Simulation summary

We ran AM05+U on cubic lead nickelate (PbNiO₃) [Pm3̄m] and found that its volume is 10.3 Å³/atom. We ran GLLB-SC on orthorhombic iron disilicide ((100)-plane biaxial strain: +3%, cell clamped out of plane) and found that its mean electron mass is 4.23 m_e. When trigonal Ta₂ReS₄Se₂ [P3m1] is calculated with r²SCAN+rVV10, the density of states within about 0.2 eV of the Fermi level is 0.564 states/eV per atom and the largest spin moment on one atom is 0.602 μB. When tetragonal CuMo₇ [P4/mmm] is calculated with PBEsol, the density of states within about 0.2 eV of the Fermi level is 0.856 states/eV per atom. When cubic AuAsF₆ [Fm3̄m] is calculated with PBEsol (remark: doubtful: the gap is so narrow that the bands may be crossed or inverted), the calculated smallest direct gap is 0.112 eV. When YScCTe [P63mc] is calculated with PET-OMAD-S (machine-learned potential), the elastic constant C44 is 72.34 GPa, the Poisson's ratio (Hill average) is 0.244, the longitudinal speed of sound in a polycrystal is 5.477 km/s, the transverse speed of sound in a polycrystal is 3.187 km/s and the elastic Debye temperature is 390.5 K. We ran r²SCAN on tetragonal Ni₅PdAl₂ [I4/mmm] and found that its energy of formation is -0.42 eV/atom. We ran optPBE-vdW on monoclinic palladium diselenide (PdSe₂) [P2₁/c] (under biaxial strain of -2% in the (010) plane) and found that its energy relative to the unstrained cell is 5.846 meV/atom and its mean in-plane stress, positive in tension is -2.012 GPa. When orthorhombic Cu₂PbSe₂Te [Imm2] is calculated with HSE06, the density of states within about 0.2 eV of the Fermi level is 0.267 states/eV per atom. When SrCa2MoN4 [Pmn21] (at 4 GPa) is calculated with PBEsol (remark: doubtful), the mean electron mass is 1.35 m_e. We ran PBEsol on rhombohedral CuGaTi₂S₆ [R3] (remark: doubtful: the gap is so narrow that the bands may be inverted) and found that its hole mass (harmonic mean over directions) is 0.634 m_e. We ran r²SCAN on tetragonal Ti₂IrRhCo₂Al₂ [P4̄m2] and found that its net moment is 0.25 μB/atom. We ran r²SCAN+D3(BJ) on triclinic C₁₀H₆N₂O₄ [P1̄] and found that its volume is 10.0 Å³/atom. Experimentally, it has a volume of 10.78 Å³/atom (diffraction). We ran r²SCAN on tetragonal Ni₃Fe [I4/mmm] (at the lattice parameters of Ni₃Sn) and found that its net moment is 1.35 μB/atom. In the lab, unstrained Ni3Fe (Pm-3m) shows a saturation moment per atom of 1.183 μB (magnetic induction). We ran HSE06 on Ag2HfTeO6 [Fm-3m] and found that its calculated smallest direct gap is 3.751 eV and its hole mass (harmonic mean over directions) is 1.650 m_e. When monoclinic C₁₀H₈I₂N₂Pt [C2/c] is calculated with rVV10 (remark: doubtful), the mean electron mass is 2.73 m_e. We ran PET-OMAD-S (machine-learned potential) on Pb2CdSn3S6 [C2/m] (remark: without LO-TO splitting) and found that its top optical phonon is 239 cm-1. We ran r²SCAN+D3(BJ) on Sn5S4Se6 [C2/m] and found that its mean electron mass is 0.37 m_e. When tetragonal ordered In₀.₇₅Ga₀.₂₅As₀.₇₅P₀.₂₅ [P4/mmm] is calculated with PBEsol, the density of states within about 0.2 eV of the Fermi level is 0.508 states/eV per atom. When monoclinic HfZr₂S₃Se₃ [Cm] ((001)-plane biaxial strain: +1.6%, cell clamped out of plane) is calculated with HLE16 (remark: doubtful), the mean electron mass is 0.92 m_e. We ran r²SCAN on orthorhombic YFeC₂ [Amm2] (remark: doubtful) and found that its lowest optical phonon at the zone centre (negative if imaginary) is 107.7 cm⁻¹. We ran PBEsol on Na2AuCoO4 [Pm] (-2% biaxial strain in the (100) plane) (remark: doubtful) and found that its mean electron mass is 9.17 m_e. We ran HSEsol on SrZn2O3 [Immm] and found that its calculated smallest direct gap is 3.690 eV, its hole mass (harmonic mean over directions) is 0.952 m_e, its shear modulus (Hill average) is 64.88 GPa, its Young's modulus (Hill average) is 168.8 GPa, its Poisson's ratio (Hill average) is 0.301 and its longitudinal speed of sound in a polycrystal is 6.084 km/s. We ran PBEsol on tetragonal Rh₂ZnNiBi₈ [I4/mmm] and found that its volume is 24.9 Å³/atom. We ran rVV10 on monoclinic ordered HfSSe₀.₅Te₀.₅ [Cm] (Cm atomic arrangement with 50% mixed pairs) and found that its shear modulus (Hill average) is 16.70 GPa, its Young's modulus (Hill average) is 43.18 GPa, its highest zone-centre vibration of the computed cell is 317.8 cm⁻¹ and its Poisson's ratio (Hill average) is 0.293. When triclinic CuFeBr₂I₂ [P1] (under biaxial strain of -2% in the (010) plane) is calculated with r²SCAN, the volume is 32.9 Å³/atom. We ran r²SCAN+rVV10 on triclinic WOBr₂I₂ [P1̄] (P1̄ atomic arrangement with 57% mixed pairs) and found that its energy of formation is -1.05 eV/atom. When cubic Ba₂IrS₆ [Fm3̄m] is calculated with PBEsol, the density of states within about 0.2 eV of the Fermi level is 1.068 states/eV per atom. We ran r²SCAN on tetragonal WCo₆ [I4/mmm] and found that its net moment is 1.53 μB/atom. We ran r²SCAN+rVV10 on monoclinic VNi₅ [C2/m] (remark: doubtful: it includes the strain energy of another functional's geometry) and found that its energy of formation is -0.13 eV/atom. We ran r²SCAN on HfTi3C2N2 [Pmmm] and found that its energy of formation is -1.54 eV/atom. We ran r²SCAN-L on triclinic C₁₀H₅Cl₂NO₂ [P1̄] (at a pressure of 1 GPa) (remark: doubtful) and found that its hole mass (harmonic mean over directions) is 5.056 m_e.